DFT results

orthorhombic ZnGeN2 [Pna21] by DD-RSH-CAM with spin-orbit coupling => theoretical E_gap 3.8 eV [measured: band gap 3.42 eV (powder)]